Computed values

MoNiCl6 (space group #148)
functional: SOGGA
calculated band gap: 0.0 eV

W3Si2 (space group #127)
functional: r2SCAN+D3(BJ)
volume: 14 Å³ per atom

GaV3O8 (space group #8), FM
functional: r²SCAN
magnetic moment: 0.2 μB per atom

SO2Cl2 (space group #43)
functional: HSE06+D3
calculated band gap: 5.9 eV

Zn4Ag5W (space group #123)
functional: PBEsol
lowest optical phonon at the zone centre (negative if imaginary): 35.36 cm⁻¹

C20H17N3O3 (space group P1), at 0.5 GPa
functional: rVV10
lattice constant a: 5.370 Å
lattice constant b: 8.840 Å
lattice constant c: 9.232 Å
density: 1.456 g/cm³
mean distance to the nearest neighbour: 1.146 Å
shortest distance from H to its first shell of neighbours: 1.063 Å
measured: C20H17N3O3 (P1): a = 5.707, b = 8.886, c = 9.503 Å (single crystal, 293 K, single-crystal X-ray diffraction, on the paper's own axes)

TaRh (space group P4/nmm)
functional: optB88-vdW
density of states within about 0.2 eV of the Fermi level: 0.886 states/eV per atom
mean Fermi velocity: 3.841 10⁵ m/s

RhMnZrGe (space group #216)
functional: PBEsol
volume: 14 Å³ per atom

Ba4O3 (space group R-3m), at 4 GPa
functional: PBEsol
volume: 23 Å³ per atom

In2B2Al3As7 (space group #160), biaxial ε∥ = -2%, (0001) plane
functional: LDA
energy relative to the unstrained cell: 8.501 meV/atom
mean in-plane stress, positive in tension: -3.215 GPa

SnRhTe (space group #14)
functional: SevenNet-l3i5 (machine-learned potential)
volume: 23 Å³ per atom

AlAgRu3Ta3 (space group #25)
functional: PBEsol
remark: without LO-TO splitting
highest zone-center phonon: 345 cm⁻¹

BiNb2S6 (space group #12)
functional: PBEsol
volume: 23 Å³ per atom

GaFe6Ge (space group #187)
functional: SCAN
magnetic moment: 1.9 μB per atom

W4MoGe3 (space group I4/mcm)
functional: PET-MAD-S 1.6 (machine-learned potential)
bulk modulus: 219 GPa

Ti5Pt4NiGe5 (space group R3m), at 3 GPa
functional: r²SCAN
lattice constant a: 4.140 Å
lattice constant c: 50.76 Å
density: 9.531 g/cm³
mean distance to the nearest neighbour: 2.509 Å
shortest distance from Ni to its first shell of neighbours: 2.391 Å
longest distance from Ni to its first shell of neighbours: 2.504 Å

Ga2Rh4CrCd (space group #123)
functional: HISS
calculated band gap: 0.0 eV

Co3Ir3W2 (space group #187)
functional: r²SCAN
volume: 13 Å³ per atom

C12H32N2Se9 (space group #5)
functional: rVV10
calculated smallest direct gap: 1.497 eV

GaAl2As3 (space group P3m1)
functional: PET-OMat-S (machine-learned potential)
elastic Debye temperature: 358.8 K

AlNi3 (space group #139)
functional: EAM (force field)
bulk modulus: 200 GPa
measured: AlNi3 (Pm-3m): bulk modulus 179 GPa (from single-crystal elastic moduli)

AuCaF5 (space group #2)
functional: SevenNet-0 (machine-learned potential)
formation energy: -2.2 eV per atom

K6AsBi (space group #187), biaxial ε∥ = -0.5%, (10-10) plane
functional: PBEsol
volume: 40 Å³ per atom

Zn2Cd4MgTe7 (space group #44)
functional: r²SCAN
volume: 33 Å³ per atom